Q: What does TASK give for O10 Pb4 Zr3 in I4/mmm?
A: The E_onset (α = 10 μm⁻¹) is 3.827 eV, the R at 589 nm is 16.25 %, the n(589 nm) is 2.350, the extinction coefficient κ (λ = 589 nm) is 0.000, the n(193 nm) is 2.550 and the extinction coefficient κ (λ = 193 nm) is 1.319.

Q: What does r²SCANh give for LiNbRuPb in F-43m?
A: The calculated direct band gap is 1.750 eV.

Q: What does HSE06 give for Cd1 Cu7 in Fm-3m (5 GPa)?
A: The density of states N(E) averaged over approximately EF ± 0.2 eV is 0.226 states/eV per atom.

Q: What does LDA give for Au1 Ni1 Sn4 in P4/mmm (at the lattice parameters of NiAuIn4)?
A: The density of states N(E) averaged over approximately EF ± 0.2 eV is 0.422 states/eV per atom.

Q: What does PBEsol give for zircon-type scandium vanadate (biaxially strained by -1.5% in the (110) plane)?
A: The atomic volume is 11.5 Å³ per atom.
In experiments on unstrained ScVO4 (I41/amd), the volume is 11.79 Å³/atom (296 K, diffraction).

Q: What does r2SCAN give for Au1 Li1 Mn1 in I4mm (parallel spin alignment)?
A: The density of states N(E) averaged over approximately EF ± 0.4 eV is 0.328 states/eV per atom, the spin polarisation of the electronic states near the Fermi level is -17.97 % and the largest on-site spin moment is 4.063 Bohr magnetons.

Task: estimate the PBEsol result for Ca3 Mg1 Mo4 O16 in C2.
Answer: calculated band gap 2.75 eV

Q: What does HSE06 give for Ag1 Al1 Sr1 in P-62m?
A: The E_form is -0.22 eV per atom.